| Crystal | Space group | System | Theory | Remark | Result | experiment |
|---|---|---|---|---|---|---|
| Ni₂Ag₂In₅Bi | P3m1 | (0001) in-plane biaxial strain of -3% | DFT-r2SCAN | doubtful | density of states within about 0.2 eV of the Fermi energy 0.450 states/eV per atom; energy relative to the unstrained structure 13.14 meV atom⁻¹ | - |
| MoAg4 | I4/m | - | LDA (VWN) | - | density of states within about 0.2 eV of the Fermi energy 0.675 states/eV per atom; spin polarization ratio near the Fermi energy 55.34 %; largest on-site spin moment 1.696 μB | - |
| Cu3AgNb4O12 | P1 | at 5 GPa | DFT-r2SCAN | - | mean atomic volume 11.0 Å3/atom | - |
| SeO | Ama2 | - | DFT (LDA) | - | directional harmonic mean hole mass ⟨1/m_h*⟩⁻¹ 0.582 m_e | - |
| MgPdO₃ | P6₃/mmc | - | AM05 | - | directional harmonic mean hole mass ⟨1/m_h*⟩⁻¹ 2.152 m_e | - |
| V₃CAs | Cmcm | - | DFT-HSE06 | - | mean atomic volume 11.7 Å3/atom | volume 12.21 Å³/atom (diffraction) |
| MnPd2Al4 | R-3m | - | DFT-PBEsol | - | crystal density 6.027 g/cc; average nearest-neighbor distance ⟨d_NN⟩ 2.537 Å; cell parameter a 4.203 Å; c-axis lattice parameter 20.30 Å; mean distance between the palladium site and the 11 closest atoms 2.664 Å | - |
| Cs₂PdHg₂Cl₈ | C2/m | - | DFT-r2SCAN | doubtful: it includes the strain energy of another functional's geometry | formation energy from the elements -1.28 eV per atom | - |
| TaNbMo₂ | Pmmm | - | PBEsol+DMFT | - | largest paramagnetic-state d-shell local moment at long times 0.085 μB; max. instantaneous d moment 1.754 μB; m*/m_band 1.071 | - |
| C16H8Br2N2O2 | P21/c | - | MACE-MPA-0+D3(BJ) (machine-learned potential) | without LO-TO splitting | highest Γ-point phonon frequency 3182 cm^-1 | highest zone-centre phonon 3283 cm⁻¹ (powder, infrared absorption in KBr) |
| Hf3Sn | Pm-3n | - | PET-MAD-S 1.6 (machine-learned potential) | without LO-TO splitting | highest Γ-point phonon frequency 190 cm^-1 | - |
| Au₂FeGeSe₄ | Pmn2₁ | - | DFT-PBEsol | not the ground state | crystal density 7.631 g/cc; average nearest-neighbor distance ⟨d_NN⟩ 2.422 Å; cell parameter a 7.635 Å; lattice parameter b 7.326 Å; c-axis lattice parameter 6.523 Å; mean distance between the gold site and the 4 closest atoms 2.640 Å | - |